Sc₂RbF₇ (Cmmm, no. 65) by HSE => theoretical band gap 8.3 eV
IrSiTe (P21/c), (100) surface, 17.3 Å film by HSEsol => theoretical band gap 0.9 eV
CuCsSe(100) surface (Cmcm, no. 63), slab thickness = 5.4 Å by r²SCAN+rVV10+SOC => theoretical band gap 1.6 eV
Ta₂TiSi₂(100) surface (P4/mbm, no. 127), slab thickness = 6.6 Å by r²SCAN => theoretical band gap 0.0 eV
HfPtNiIn (F-43m), (110) surface, 11.3 Å film by HISS+SOC => theoretical band gap 0.0 eV
Zn₃Mg₂Se₂Te₃ (R3m, no. 160) by HSE => theoretical band gap 1.6 eV
PtCoW₂ (I4/mmm, no. 139) by HSE => theoretical band gap 0.0 eV
Cs2SnBrI3 (Immm) by GGA-PBEsol => theoretical band gap 0.8 eV
Ag₂YLaO₂ (Imma, no. 74) by r²SCAN => theoretical band gap 0.0 eV
Cd₂Dy (P6/mmm, no. 191) by PBEsol+U+SOC => theoretical band gap 0.0 eV
LiAuH2 (R-3m) by sX-LDA => theoretical band gap 1.4 eV
bct elemental tin(101) surface (I4/mmm, no. 139), slab thickness = 7.7 Å by DFT-LDA => theoretical band gap 0.0 eV [experimental value: bulk Sn (α): band gap = 0.0 eV (300 K, direct)]
Hf2Ta2CN3 (P-3m1) by HSE => theoretical band gap 0.0 eV
SnBiSe (P3m1) by r²SCAN+rVV10 (remark: doubtful: the gap is so narrow that the bands may be crossed or inverted) => theoretical band gap 0.1 eV
ZrHf₂Sc₃N₆(010) surface (C2/m, no. 12), slab thickness = 14.3 Å by HSEsol => theoretical band gap 0.0 eV
hexagonal SnNi₃(101̄0) surface, slab thickness = 9.1 Å by HSE03 => theoretical band gap 0.0 eV [experimental value: bulk SnNi3 (P63/mmc): band gap = 0 eV (a metal, no gap)]
In₃Zr₅(110) surface (Fmmm, no. 69), slab thickness = 5.1 Å by HSE12 => theoretical band gap 0.0 eV
NiGeO₃(112̄0) surface (R3̄, no. 148), slab thickness = 9.9 Å by HSE03 => theoretical band gap 3.4 eV
SnSCNF (Pnma, no. 62) by HSE => theoretical band gap 3.6 eV
3R-indium(II) selenide by HSE06+D3 => theoretical band gap 1.2 eV [experimental value: band gap = 1.32 eV (rhombohedral, indirect)]
CoLaC(001) surface (P2₁/c, no. 14), slab thickness = 11.1 Å by HSE12s+SOC (remark: doubtful) => theoretical band gap 0.3 eV
CuPd₂La₂ (Immm, no. 71) by PBEsol+DMFT => theoretical band gap 0.0 eV
GaBaGeH(112̄0) surface (P3m1, no. 156), slab thickness = 4.3 Å by HSE => theoretical band gap 1.1 eV
MoNbTaP₃(010) surface (Amm2, no. 38), slab thickness = 9.8 Å by HSE => theoretical band gap 0.0 eV
AlIr₂HfSr(100) surface (I4̄m2, no. 119), slab thickness = 17.0 Å by HSE => theoretical band gap 0.0 eV
In₃Pd₂(100) surface (P4/mbm, no. 127), slab thickness = 3.6 Å by r²SCAN => theoretical band gap 0.0 eV
Pd₂PtLa₂(010) surface (Immm, no. 71), slab thickness = 13.3 Å by HSEsol => theoretical band gap 0.0 eV
orthorhombic cobalt diselenide(010) surface, slab thickness = 14.3 Å by HSE => theoretical band gap 0.0 eV [experimental value: bulk CoSe2 (Pa-3): band gap = 0 eV (a metal, no gap)]
AlLa₂Si(010) surface (Amm2, no. 38), slab thickness = 9.0 Å by HSE => theoretical band gap 0.0 eV
AgNaN₂O₄(100) surface (Fdd2, no. 43), slab thickness = 5.8 Å by HSE (remark: doubtful: the cells may differ in a second way, such as a distortion that only some of them made, so their differences needn't come from the stated change) => theoretical band gap 4.0 eV
TaMoO4 (Cmmm), (100) surface, 3.5 Å film by HISS => theoretical band gap 0.0 eV
CoAs₂O₆(101̄1) surface (P3̄1m, no. 162), slab thickness = 12.1 Å by HISS (remark: not the ground state) => theoretical band gap 5.1 eV